Simulation summary

At the r2SCAN level, CsTlPdSe2 [Imm2] shows a computed E$_{gap}$ of 0.83 eV. At the MS-B86bl level, CrMoB3 [Amm2] (1 + 1 superlattice) shows a computed E$_{gap}$ of 0.00 eV. According to HSE06, CuAlTe$_{2}$ [I$\bar{4}$2d, tetragonal] has a computed E$_{gap}$ of 2.21 eV. Experimentally, it has a band gap of 2.06 eV (chalcopyrite, 300 K). At the HSE06 level, scheelite-type CaMoO$_{4}$ shows a computed E$_{gap}$ of 5.05 eV. When it is measured, the band gap is 4.5 eV (tetragonal scheelite, single crystal, optical absorption). According to HSE06, Sn2SeS [P-1] (2 + 2 superlattice) has a computed E$_{gap}$ of 0.70 eV. At the rMGGAC level, CoNiInBi [Pmn2$_{1}$, orthorhombic] shows a computed E$_{gap}$ of 0.00 eV. At the r²SCAN0 level, In$_{3}$Ga$_{3}$P$_{4}$As$_{2}$ [C222, orthorhombic] ((2,2) superlattice) shows a computed E$_{gap}$ of 2.25 eV. According to PBEsol+DMFT, HfRuSi [P$\bar{6}$m2, hexagonal] has a computed E$_{gap}$ of 0.00 eV. According to HSE03, Zr$_{3}$Ta$_{3}$Ir$_{2}$ [R32, rhombohedral] has a computed E$_{gap}$ of 0.00 eV. At the DD-PBE0 level, LiLuPdSi [F$\bar{4}$3m, cubic] shows a computed E$_{gap}$ of 0.63 eV. According to LDA, a two-dimensional crystal of In$_{2}$SeS has a computed E$_{gap}$ of 1.80 eV. At the PBEsol level, LuScSe$_{4}$ [P4mm, tetragonal] ((3,3) superlattice) shows a computed E$_{gap}$ of 0.00 eV. At the HSE06 level, Tb$_{2}$CuInC [P4/mmm, tetragonal] shows a computed E$_{gap}$ of 0.00 eV. According to HSE06, Fe6AlGa [Pmmm] (3 + 3 superlattice) has a computed E$_{gap}$ of 0.00 eV. According to LC-ωPBE, GeC [Cmmm, orthorhombic] has a computed E$_{gap}$ of 5.23 eV. At the HSE06 level, Ir$_{2}$Rh$_{4}$Al$_{3}$Ga$_{3}$ [Pmmm, orthorhombic] ((1,1) superlattice) shows a computed E$_{gap}$ of 0.00 eV.